BiAg3Se4 in I-42m, +2.4% (001) biaxial strain; DFT (PBEsol); volume 27.5 Å³/atom
In2AsP in Imma; r2SCAN meta-GGA; volume 21.9 Å³/atom
GaFe2C in P-6m2, -1% (10-10) biaxial strain; PET-OMat-S (machine-learned potential); volume 10.6 Å³/atom
Na2Ga2S3Se in R3m; rev-vdW-DF2; volume 25.8 Å³/atom
Ta3O8 in Pmma; r2SCAN meta-GGA; volume 13.4 Å³/atom; vs expt.: volume = 13.02 Å³/atom (diffraction)
Pt3Pd2Cu in P-3m1, at 3 GPa; EAM (force field); volume 14.0 Å³/atom
Pt4Cu3 in R3, -1.5% uniaxial strain along [1-100]; MEAM (force field); volume 13.8 Å³/atom
SnCuZr6 in Pm-3, uniaxially strained by +2% along [111]; r2SCAN meta-GGA; volume 21.4 Å³/atom
Lu2Br5 in P21/m, +3% uniaxial strain along [010]; rVV10; volume 28.8 Å³/atom
Al4SiC4 in P63mc, uniaxially strained by -2% along [0001]; SevenNet-l3i5 (machine-learned potential); volume 11.3 Å³/atom; vs expt.: unstrained Al4SiC4 (P63mc): volume = 11.20 Å³/atom (298 K, diffraction)
gold in Cmcm; DFT (PBEsol); volume 17.1 Å³/atom; vs expt.: Au (Fm-3m): volume = 16.96 Å³/atom (diffraction)
ZnCdMg2S4 in P3m1, P3m1-type order, 10% pairs of dissimilar atoms; PET-OMAD-S (machine-learned potential); volume 22.2 Å³/atom
BaCuGa3 in I4mm, +0.8% biaxial strain in the (001) plane; r2SCAN meta-GGA; volume 21.5 Å³/atom
CuZnAs in P63mc, -3% biaxial strain in the (11-20) plane; DFT (PBEsol); volume 16.9 Å³/atom
cesium hexafluoroiodate(V) in R-3; DFT-LDA; volume 16.8 Å³/atom
Al4Te2SeS in R3m; r²SCAN+D3(BJ); volume 27.0 Å³/atom
CuMo3 in Pm-3n; DFT (PBEsol); volume 14.4 Å³/atom
SbTeO in I4/mmm; r2SCAN meta-GGA; volume 22.2 Å³/atom
Au3SrBa in Amm2, under 6 GPa pressure; r2SCAN meta-GGA; volume 26.1 Å³/atom
Ba2In2O5 in Ima2, +1% biaxial strain in the (001) plane; DFT (PBEsol); volume 17.1 Å³/atom; vs expt.: unstrained Ba2In2O5 (Ima2): volume = 16.97 Å³/atom (diffraction)
AlMo5 in Cmmm, +0.75% biaxial strain in the (010) plane; EAM (force field); volume 16.1 Å³/atom
Ga2BN3 in Imm2, under 5 GPa pressure; MACE-MPA-0 (machine-learned potential); volume 9.2 Å³/atom
Pb2Sn2SeTe3 in Cmmm; TM; volume 31.3 Å³/atom
SnAg5Ca5Li in Imm2; DFT (PBEsol); volume 23.2 Å³/atom